{"formula": "anosovite-type Ta3N5", "case": "compare: elements", "xc": "BEEF-vdW", "formation energy calculated with the BEEF-vdW functional [eV per atom]": -0.984, "standard deviation σ_BEEF of the formation energy E_f [eV per atom]": 0.224, "experiment": "formation enthalpy -849.8 kJ/mol (powder, high-temperature oxide melt drop solution calorimetry)"}
{"formula": "Cs2ThB6O12", "sg": "R-3", "case": "compare: mixture", "xc": "BEEF-vdW", "remark": "relaxed again to a c axis 9% longer than its try's", "formation energy calculated with the BEEF-vdW functional [eV per atom]": -2.642, "standard deviation σ_BEEF of the formation energy E_f [eV per atom]": 0.232, "spread of ΔE = E − E(competing-phase mixture) [meV/atom]": 26, "share of ensemble functionals that energetically favor it over the mixture of competing phases [%]": 62}
{"formula": "Ca3AuN", "sg": "Pm-3m", "case": "compare: mixture", "xc": "BEEF-vdW", "formation energy calculated with the BEEF-vdW functional [eV per atom]": -0.785, "standard deviation σ_BEEF of the formation energy E_f [eV per atom]": 0.240, "spread of ΔE = E − E(competing-phase mixture) [meV/atom]": 22, "share of ensemble functionals that energetically favor it over the mixture of competing phases [%]": 37}